DFT results

When Ba3Cr2O8 (C2) is calculated with r2SCAN+U, the theoretical E<sub>g</sub>^dir is 0.59 eV.

We ran DFT-HSE06 on SrKSb (No. 62) and found that its theoretical E<sub>g</sub>^dir is 2.05 eV.

We ran r2SCAN+rVV10 on RbF·2H<sub>2</sub>O (No. 99) and found that its theoretical E<sub>g</sub>^dir is 6.42 eV.

When Cs<sub>3</sub>SeS<sub>2</sub> (No. 157) is calculated with DFT-HSE06, the theoretical E<sub>g</sub>^dir is 2.41 eV.

We ran r2SCAN+rVV10 on AgCuIBr (R3m) and found that its theoretical E<sub>g</sub>^dir is 1.32 eV.

We ran r2SCAN+U on CoKO<sub>2</sub> (No. 129) and found that its theoretical E<sub>g</sub>^dir is 1.89 eV.

When NbLiN<sub>2</sub> (No. 62) is calculated with DFT-HSE06, the theoretical E<sub>g</sub>^dir is 2.07 eV.

We ran DFT-HSE06 on SnSrBa (No. 62) and found that its theoretical E<sub>g</sub>^dir is 0.46 eV.

We ran DFT-HSE06 on ideal β-cristobalite GeO<sub>2</sub> (No. 227) and found that its theoretical E<sub>g</sub>^dir is 5.01 eV and its volumetric mass density is 2.80 g/cm^3. Experiment gives GeO2 (amorphous) a density of 3.62 g/cm³. Experiment gives GeO2 (rutile, P42/mnm) a band gap of 4.6 eV.

We ran PBE0 on KHCO<sub>3</sub> (No. 1) and found that its theoretical E<sub>g</sub>^dir is 7.57 eV, its volumetric mass density is 1.98 g/cm^3 and its signed distance to the hull of all other phases (positive above) is 19 meV/atom.

We ran DFT-HSE06 on CdCsAs (No. 63) and found that its theoretical E<sub>g</sub>^dir is 1.46 eV.

When ScCsTe<sub>2</sub> (No. 122) is calculated with r2SCANh, the theoretical E<sub>g</sub>^dir is 2.95 eV, the volumetric mass density is 3.92 g/cm^3 and the signed distance to the hull of all other phases (positive above) is 129 meV/atom.

We ran DFT-HSE06 on ordered Hg<sub>0.5</sub>Cd<sub>0.5</sub>Al<sub>2</sub>O<sub>4</sub> (No. 216) and found that its theoretical E<sub>g</sub>^dir is 3.51 eV.

We ran DFT-PBE on BeLi<sub>3</sub>RbO<sub>3</sub> (No. 63) and found that its theoretical E<sub>g</sub>^dir is 4.21 eV.

When Rb2Tl3Mo2I11 (Cm) is calculated with DFT-r2SCAN, the theoretical E<sub>g</sub>^dir is 1.84 eV.

We ran DFT-HSE06 on (ClOF3)2(Cl2) (P-1) and found that its theoretical E<sub>g</sub>^dir is 3.67 eV.

When CsBF<sub>4</sub> (No. 125) is calculated with r2SCAN0, the theoretical E<sub>g</sub>^dir is 10.94 eV, the volumetric mass density is 3.45 g/cm^3 and the signed distance to the hull of all other phases (positive above) is 26 meV/atom. As measured, CsBF4 (barite type, Pnma) has a density of 3.305 g/cm³.

We ran DFT-HSE06 on BaCoOS (Cmcm) and found that its theoretical E<sub>g</sub>^dir is 3.22 eV. Experiment gives BaCoOS (Cmcm) a band gap of 1.3 eV (single crystal, 295 K, optical conductivity from reflectance).

When Ra2BaTeO6 (Fm-3m) is calculated with DFT-r2SCAN, the theoretical E<sub>g</sub>^dir is 4.12 eV.

We ran DFT-HSE06 on HgBiS<sub>2</sub>Cl (No. 12) and found that its theoretical E<sub>g</sub>^dir is 2.56 eV.

We ran DFT-HSE06 on Lu<sub>3</sub>Na<sub>3</sub>Te<sub>2</sub>O<sub>12</sub> (No. 1) and found that its theoretical E<sub>g</sub>^dir is 5.37 eV, its volumetric mass density is 7.02 g/cm^3 and its signed distance to the hull of all other phases (positive above) is 1 meV/atom.

When VLiK<sub>2</sub>O<sub>4</sub> (No. 20) is calculated with DFT-HSE06, the theoretical E<sub>g</sub>^dir is 5.68 eV.

When KAs<sub>2</sub>F<sub>7</sub> (No. 44) is calculated with DFT-HSE06, the theoretical E<sub>g</sub>^dir is 6.86 eV.

When KSiBO<sub>4</sub> (No. 8) is calculated with DFT-HSE06, the theoretical E<sub>g</sub>^dir is 7.05 eV.

We ran DFT-HSE06 on NiRb<sub>2</sub>P<sub>2</sub> (No. 63) and found that its theoretical E<sub>g</sub>^dir is 2.02 eV.

We ran DFT-HSE06 on InSrI<sub>3</sub> (No. 63) and found that its theoretical E<sub>g</sub>^dir is 3.71 eV.

We ran DFT-HSE06 on K2O (Imma) and found that its theoretical E<sub>g</sub>^dir is 1.20 eV, its volumetric mass density is 1.19 g/cm^3 and its signed distance to the hull of all other phases (positive above) is 147 meV/atom. Experiment gives K2O (cubic, Fm-3m) a density of 2.32 g/cm³ (298 K).

We ran HSEsol on AuRb (No. 225) and found that its theoretical E<sub>g</sub>^dir is 2.59 eV, its volumetric mass density is 5.58 g/cm^3 and its signed distance to the hull of all other phases (positive above) is 126 meV/atom. Experimentally, AuRb (CsCl type, Pm-3m) has a density of 6.78 g/cm³.

When Cu5Ti2I13 (P1) is calculated with DFT-HSE06, the theoretical E<sub>g</sub>^dir is 1.11 eV.

We ran DFT-r2SCAN on barite-type CsClO<sub>4</sub> and found that its theoretical E<sub>g</sub>^dir is 6.60 eV.

We ran DFT-HSE06 on Ag2HgI4 (I-4) and found that its theoretical E<sub>g</sub>^dir is 2.21 eV and its theoretical band-gap energy (incl. SOC) is 1.90 eV. Experimentally, Ag2HgI4 (I-4) has a band gap of 2.45 eV (nanostructure, diffuse reflectance).

We ran DFT-HSE06 on Be<sub>2</sub>CO<sub>3</sub>F<sub>2</sub> (No. 35) and found that its theoretical E<sub>g</sub>^dir is 8.51 eV.